First-principles data

r²SCANh run on Na₂In₂GeSe₆ [Cc, No. 9] finished: cell volume per atom = 29 A^3/atom; vs measured: volume = 28.33 Å³/atom (293 K, diffraction)
revPBE run on InAlP2 [I-42d] finished: lattice parameter a = 5.764 angstrom, lattice constant c = 11.471 angstrom